Simulation summary

Crystal  Symmetry  Case  Theory  Volume [Å³ per atom]  expt.
layered LiCoO2  R-3m  -  PBE  8.3  volume = 8.04 Å³/atom (298 K, diffraction)
BaAlSi  P-6m2  -  PBE  27.9  -
cubic Laves phase LaNi2  -  -  MACE-MPA-0 (machine-learned potential)  16.6  volume = 16.56 Å³/atom (diffraction)
Sn3PbSe4  Pm-3m  -  PBEsol  26.8  -
w-aluminum nitride  -  at 3 GPa  r2SCAN  10.2  AlN (P63mc) at ambient pressure: volume = 10.43 Å³/atom (diffraction)
WRe  Pm-3m  -  optB86b-vdW  15.4  -
ZnTe  F-43m  at 2 GPa  PBEsol  26.9  ZnTe (F-43m) at ambient pressure: volume = 28.08 Å³/atom (diffraction)
A15 V3Sn  Pm-3n  -  r2SCAN  15.0  volume = 15.39 Å³/atom (diffraction)